crystal; symmetry; case; theory; volume per atom [Å3/atom]; measured
CsKLi2Te2; P4mm; -; hybrid DFT (HSE06); 33.5; -
WGe₂; I4/mmm; under uniaxial strain of -0.75% in the [100] direction; BEEF-vdW; 15.4; -
pyrite-type PtSb2; Pa-3; -2.25% biaxial strain in the (001) plane; mBEEF; 21.4; unstrained PtSb2 (Pa-3): volume = 22.28 Å³/atom (diffraction)
HgZn₅Se₆; P3m1; -; DFT (r2SCAN); 23.8; -
CoSb₃; Im3̄; P = 0.5 GPa; DFT (r2SCAN); 23.1; CoSb3 (Im-3) at ambient pressure: volume = 23.69 Å³/atom (diffraction)
LuZrTi2P2; I4mm; -; DFT-PBEsol; 16.5; -
Ga₄Al₃N₄As₃; R3m; -; DFT (r2SCAN); 15.6; -
InGaAsP; P-4m2; -; GFN1-xTB (tight binding); 24.5; -
ZnWO₄; I4₁/a; -; r²SCAN+rVV10; 10.9; ZnWO4 (P2/c): volume = 11.03 Å³/atom (diffraction)
GeSiC2; P-6m2; at 6 GPa; r²SCAN+D3(BJ); 13.1; -
ZrTiAs; I4/mmm; P = 10 GPa; AM05; 16.2; -
kesterite Cu₂ZnSnS₄; -; biaxially strained by +1.2% in the (001) plane; DFT-PBEsol; 19.6; unstrained Cu2ZnSnS4 (I-4): volume = 20.02 Å³/atom (293 K, diffraction)
In3Sn; Pm-3m; -; DFT-PBEsol; 25.8; -
Au4SnSiBi4; Pm; -; HISS; 26.2; -
SiSn; P6₃mc; biaxially strained by +2% in the (0001) plane; GFN1-xTB (tight binding); 28.1; -
CuFeSb; P4/nmm; -; hybrid DFT (HSE06); 16.4; -